First-principles data

Crystal  Space group  System  expt.  Method  Remark  Result
ScBiSbInO6  R3  at 2 GPa  -  evGW@r²SCAN  -  calculated band gap 4.59 eV
Ta4Nb3  I4/mmm  -  -  DFT (LDA)  -  DOS near EF (about ±0.2 eV) 1.493 states/eV per atom
Rb2AgNbO4  I-42m  -  -  sX-LDA  -  mean atomic volume 19.5 Å^3/atom
orthorhombic tridymite (silicon dioxide)  C222_1  (100) biaxial strain, ε = +1%  unstrained SiO2 (P42/mnm): optical gap = 8.75 eV (single crystal, 290 K, optical absorption threshold)  HISS  -  calculated direct band gap 8.314 eV
In2Ga2PAs3  R3m  (10-10) biaxial strain, ε = +3%  -  DFT-r2SCAN  -  unit-cell parameter c 41.88 Å; crystallographic density Dx 4.995 g/cm³; ⟨dNN⟩ 2.517 Å; minimum distance from In to its nearest neighbors 2.602 Å; distance from indium to the furthest atom in its first coordination sphere 2.701 Å; strain perpendicular to the (10-10) plane -1.869 %
TaWSe3Te  P3m1  +3% (0001) biaxial strain, out-of-plane dimension fixed  -  rVV10  without LO-TO splitting  top zone-centre optical mode 260 cm^-1
BaS3  Aea2  -  BaS3 (P21212): volume = 24.16 Å³/atom (diffraction)  WC  -  mean atomic volume 27.3 Å^3/atom
SrCdS2O8  P-3m1  -  -  RS-DDH  -  calculated band gap 8.20 eV